Simulation summary

At the GW (G0W0 from HSE06) level, GeMgSSe₃Zn (P1, triclinic) shows a calculated band gap of 3.25 eV.

According to r²SCAN, chalcopyrite cadmium tin diarsenide (remark: doubtful: differences from other cells or methods may come from unequal k-meshes, smearings or other settings) has a mean linear thermal expansion coefficient at 300 K of 5.151 10⁻⁶/K and a mean Grüneisen parameter at 300 K of 0.616. When it is measured, the linear thermal expansion coefficient is 4.7 10⁻⁶/K (300 K).

According to DD-r²SCANH, GaIO₆Pb (P312, trigonal) (-0.5% biaxial strain in the (0001) plane) has a calculated smallest direct gap of 4.490 eV.

According to DFT-LDA, C₃MoNbV (Imm2, orthorhombic) (remark: doubtful: it includes the strain energy of another functional's geometry) has a formation energy of -0.33 eV/atom.

According to GFN1-xTB (tight binding), As₃In₅P₂ (Cm, monoclinic) (at 1.5 GPa) has a volume of 26.8 Å³/atom.

According to SOGGA, S₂Sb₂SnTe₂ (R3m, rhombohedral) (+1.6% uniaxial strain along [1-100]) has a calculated band gap of 0.00 eV.

According to MACE-MPA-0 (machine-learned potential), BaCuLaO₄ (I4mm, tetragonal) (+3% biaxial strain in the (001) plane, other dimensions held) has a lowest optical phonon at the zone centre (negative if imaginary) of 60.02 cm⁻¹.

According to GGA-PBEsol, In3B2P2As3 (R3m) has a volume of 21.0 Å³/atom.

At the r²SCAN0+SOC level, CsMgN₃O₆ (R3, rhombohedral) shows a calculated smallest direct gap of 5.922 eV.

At the HSE level, Al₃Co₃Li₃Nb₂V (Imm2, orthorhombic) shows a mean distance from V to its 8 nearest neighbours of 2.474 Å.

According to DFT-LDA, Pd₃V₂ (I4/mmm, tetragonal) has a density of states within about 0.2 eV of the Fermi level of 0.967 states/eV per atom.

According to GGA-PBEsol, palmierite-type barium orthovanadate (at 4 GPa) has a volume of 14.8 Å³/atom. Experiment gives Ba3V2O8 (R-3m) at ambient pressure a volume of 15.88 Å³/atom (diffraction).

At the AK13 level, AlCdSSb (R3m, rhombohedral) shows a hole mass (harmonic mean over directions) of 0.306 m_e.

At the HSE level, Cl₆InKLi₂ (R3̄, rhombohedral) shows a calculated smallest direct gap of 5.439 eV.

At the HSE level, CGaTaTi (P3̄m1, trigonal) (-1.5% biaxial strain in the (0001) plane) (remark: without LO-TO splitting) shows a highest zone-center phonon frequency of 724 cm-1.

At the GGA-PBEsol level, Co₃FeGa₆Ru₂ (C2/m, monoclinic) (remark: doubtful: two programs disagree under PBEsol) shows a density of states within about 0.4 eV of the Fermi level of 0.820 states/eV per atom.